Computed values

MnSc₂GaO₆ (R3m) / r2SCAN meta-GGA / theoretical smallest direct band-gap energy Eg,dir: 1.12 eV
Nowotny–Juza LiZnN / DFT (PBE) / theoretical smallest direct band-gap energy Eg,dir: 0.54 eV; vs observed: band gap = 1.98 eV (photoacoustic spectroscopy)
BaTeSe (Ima2) / HSE06 hybrid DFT / theoretical smallest direct band-gap energy Eg,dir: 2.07 eV
CsWCl₆ (C2/c) / r²SCAN+U / theoretical smallest direct band-gap energy Eg,dir: 1.30 eV